Crystal	Symmetry	Case	Theory	Remark	Volume [Å³ per atom]	experimental value
Hf₂NbNiSi₄	Pm, no. 6	-	r2SCAN	-	15.7	-
alpha-quartz O₂Si	-	-0.5% biaxial strain parallel to (0001)	non-SCC DFTB (tight binding)	-	12.2	unstrained O2Si (P3221): volume 13.03 Å³/atom (diffraction)
MgNiCo4O8	F-43m	-	PBEsol	-	9.2	-
Fe₂NiPt	Pmmm, no. 47	-1.6% biaxial strain parallel to (010)	MACE-MPA-0 (machine-learned potential)	-	12.7	-
TiPt2PdSi4	Pm	-4.5% biaxial strain in the (001) plane	PET-OMat-S (machine-learned potential)	-	14.7	-
rhombohedral perovskite AlLaO₃	-	+3% strain applied along the [0001] axis	PBEsol	-	11.0	unstrained AlLaO3 (R-3c): volume 10.85 Å³/atom (diffraction)
WSeTe	P-3m1	-	rVV10	-	23.9	-
Al₆TaTi	Cmmm, no. 65	-3% biaxial strain parallel to (001)	EAM (force field)	doubtful: it relaxed to a cell whose proportions differ from the given one's by over 8%	16.4	-